Calculated properties

At the PW91 level, rhombohedral SiRu (R-3m) shows a cell volume per atom of 13.5 A^3/atom.

According to SevenNet-l3i5 (machine-learned potential), orthorhombic Y2Re2AlSb (Amm2) has a cell volume per atom of 21.3 A^3/atom.

According to DFT (PBE), monoclinic ordered ZnS0.75Se0.25 (Pm) has a cell volume per atom of 20.8 A^3/atom.

According to SevenNet-0 (machine-learned potential), hcp Sn has a cell volume per atom of 28.0 A^3/atom. In experiments on Sn (I41/amd), the volume is 27.05 Å³/atom (diffraction).

At the DFT (PBE) level, monoclinic In3V3N8 (Pm) (biaxially strained by +1.2% in the (001) plane) shows a cell volume per atom of 15.1 A^3/atom.

At the PBE+U level, tetragonal ordered GdCu2Ge1.5Si0.5 (P4mm) shows a cell volume per atom of 17.1 A^3/atom.

According to DFT (PBE), trigonal ordered In0.5Al0.5N (P3m1) (biaxially strained by +2% in the (0001) plane) has a cell volume per atom of 13.7 A^3/atom.

At the PET-OMat-S (machine-learned potential) level, trigonal HfZrNbN3 (P3m1) (biaxially strained by +1.5% in the (0001) plane) shows a cell volume per atom of 11.8 A^3/atom.

At the MACE-MPA-0 (machine-learned potential) level, tetragonal CaAg2GeO4 (I-42m) (+2.4% axial strain in the [100] direction) shows a cell volume per atom of 16.2 A^3/atom.

According to PBE+D3(BJ), monoclinic Li2Nb4O11 (C2/m) (under 6 GPa pressure) has a cell volume per atom of 12.1 A^3/atom.

At the DFT (PBEsol) level, face-centered cubic Au shows a cell volume per atom of 17.0 A^3/atom. In the lab, it shows a volume of 16.88 Å³/atom (293 K, diffraction).

According to PET-OMat-S (machine-learned potential), orthorhombic SnSi11 (C222) has a cell volume per atom of 16.5 A^3/atom.

At the DFT (PBE) level, rhombohedral BaTiO3 (R3m) (biaxially strained by +3% in the (0001) plane) shows a cell volume per atom of 14.5 A^3/atom. In experiments on unstrained BaTiO3 (R3m), the volume is 12.84 Å³/atom (diffraction).

According to MACE-MPA-0 (machine-learned potential), Hf2Ge (I4/mcm) has a cell volume per atom of 19.4 A^3/atom.

At the SevenNet-l3i5 (machine-learned potential) level, cubic Ta6AuAg (Pm-3) shows a cell volume per atom of 18.1 A^3/atom.

At the DFT-LDA level, trigonal Zr4Fe6AlSb (P-3m1) (FM ordering) shows a cell volume per atom of 14.5 A^3/atom.

At the DFT (PBE) level, monoclinic PtGeSb2TeSe4 (Cm) shows a cell volume per atom of 26.5 A^3/atom.

According to DFT (PBE), PbS (P63/mmc) has a cell volume per atom of 33.6 A^3/atom. Experiment gives PbS (Fm-3m) a volume of 25.86 Å³/atom (120 K, diffraction).

At the PET-MAD-S 1.6 (machine-learned potential) level, tetragonal NaMgP (P4/nmm) shows a cell volume per atom of 21.2 A^3/atom.

According to EAM (force field), trigonal Fe5Ni (P-3m1) has a cell volume per atom of 11.7 A^3/atom.

At the DFT (PBEsol) level, tetragonal ordered PbZr0.5Ti0.5O3 (I4/m) (biaxially strained by +1.2% in the (001) plane) shows a cell volume per atom of 13.2 A^3/atom.

At the MACE-MPA-0 (machine-learned potential) level, HfTi3O8 (P-4m2) shows a cell volume per atom of 10.6 A^3/atom.

At the PET-OMat-S (machine-learned potential) level, tetragonal ordered GaP0.25As0.75 (I-42m) (biaxially strained by -4.5% in the (001) plane) shows a cell volume per atom of 21.8 A^3/atom.

According to MEAM (force field), tetragonal PtCu (P4/mmm) (under 9 GPa pressure) has a cell volume per atom of 12.9 A^3/atom.